DFT results

TaRhNi2 in P4/mmm by DFT (PBEsol) => cell volume per atom 12.7 Å³/atom
La3CuSnSe7 in P63, biaxially strained by +2.4% in the (0001) plane by HISS => calculated lowest direct bandgap 2.818 eV
Rb2LiBi in Cmcm, (001)-plane biaxial strain: +2%, cell clamped out of plane by r2SCAN meta-GGA => strain-induced change in total energy 2.939 meV per atom, mean biaxial stress (tension positive) 0.539 GPa
V6Mo in R-3, +1.5% biaxial strain in the (0001) plane by DFT (PBEsol) (remark: without LO-TO splitting) => top zone-centre optical mode 251 cm^-1
Cs2Pb2I5Br in Amm2 by PET-OMat-S (machine-learned potential) => arithmetic mean of the Voigt and Reuss shear moduli 5.64 GPa, Hill Young's modulus EH 14.93 GPa, maximum phonon frequency at Γ (simulation cell) 116.5 cm^-1, Poisson's ratio νH in the Hill approximation 0.325, vL (polycrystal) 2.144 km/s, transverse sound velocity vt of the polycrystalline aggregate 1.093 km/s
K2PbSTe in P21/m, +3.6% shear deformation between [100] and [010] by PBEsol+D3(BJ) => calculated lowest direct bandgap 1.334 eV
Mg3Pt2Au in P4/mmm, biaxially strained by +0.75% in the (110) plane by HSE06 hybrid DFT => cell volume per atom 16.3 Å³/atom
ZnAl4P4S in R3m by DFT (PBEsol) => θD from the mean sound velocity 487.8 K
Sn2Sb3As3 in Fmm2 by PET-MAD-S 1.6 (machine-learned potential) => maximum phonon frequency at Γ (simulation cell) 175.4 cm^-1
TaMoGe2Si2 in Amm2 by SevenNet-l3i5 (machine-learned potential) => cell volume per atom 15.0 Å³/atom
Ba2GaSbO6 in Fm-3m by DFT-LDA => min. optical phonon freq. at Γ (imag. as negative) 134.0 cm^-1
Mg2AuAg in Fm-3m by r2SCAN meta-GGA => crystal density 8.351 g/cm³, average nearest-neighbour interatomic distance 2.837 Å, lattice parameter along the a axis 6.551 Å, average distance from the Au site to its 8 nearest neighbors 2.837 Å
BiTaO4 in I41/a by evGW@r2SCAN => calculated Eg 4.90 eV; vs measured: BiTaO4 (phase not stated): band gap 2.7 eV
Ce3Ni2O6 in I4/mmm by DFT (PBEsol) => calculated Eg 0.00 eV
KInCl3 in R3 by GW (G0W0 from HSE06) => calculated Eg 4.52 eV
Mg2CdZn2Te5 in R3m by HISS => calculated lowest direct bandgap 2.490 eV
NaH in P63/mmc by DFT-LDA => cell volume per atom 13.2 Å³/atom; vs measured: NaH (Fm-3m): volume 14.53 Å³/atom (diffraction)
HgZnSe2 in Pmc21 by r2SCAN meta-GGA => min. optical phonon freq. at Γ (imag. as negative) 21.54 cm^-1
InGaS2 in I4/mcm by LMBJ => effective mass of electrons 0.24 m0
GeSi3 in P2/m, (010)-plane biaxial strain: -1.5%, cell clamped out of plane by GFN1-xTB (tight binding) => strain-induced change in total energy 6.484 meV per atom, mean biaxial stress (tension positive) -3.180 GPa
ZrSnO4 in I41/amd by BEEF-vdW (remark: without LO-TO splitting) => top zone-centre optical mode 795 cm^-1
Pb2CdTeO6 in Fm-3m by r2SCAN0 => calculated lowest direct bandgap 4.769 eV
VNi in P21/m, -1.6% [010] uniaxial strain by DFT-LDA => cell volume per atom 11.0 Å³/atom
Ta3TiV2N6 in P-6 by PET-OMAD-S (machine-learned potential) => min. optical phonon freq. at Γ (imag. as negative) 163.4 cm^-1
Ca2IrAgC in P4/mmm by HSE06 hybrid DFT => heat of formation -0.30 eV atom⁻¹
W4Nb3Mo in Cm, biaxially strained by +1.5% in the (001) plane by PET-MAD-S 1.6 (machine-learned potential) (remark: without LO-TO splitting) => top zone-centre optical mode 223 cm^-1
WV3N4 in Cmm2 by HSE06 hybrid DFT => calculated Eg 0.00 eV
CuScW2O8 in C2/c by r2SCAN+D3(BJ) => cell volume per atom 11.3 Å³/atom
β-white P, at 1 GPa by DD-r2SCANH => calculated Eg 3.84 eV; vs measured: P (fibrous red phosphorus, P-1) at ambient pressure: band gap 1.9 eV
In2Ga2S2TeSe in Pm by PET-MAD-S 1.6 (machine-learned potential) (remark: doubtful: it relaxed to a cell whose proportions differ from the given one's by over 8%) => arithmetic mean of the Voigt and Reuss shear moduli 17.09 GPa, Hill Young's modulus EH 41.39 GPa, maximum phonon frequency at Γ (simulation cell) 355.2 cm^-1, InGaSSe–InGaSTe mixing energy (Pmn21 endmembers as reference) 8.106 meV per atom, Poisson's ratio νH in the Hill approximation 0.211, vL (polycrystal) 3.076 km/s
Cs2GaF5 in P4/mmm by DFT (PBEsol) => bulk modulus K 25 GPa
RbCu3S2 in C2/m by DFT (PBEsol) (remark: without LO-TO splitting) => top zone-centre optical mode 326 cm^-1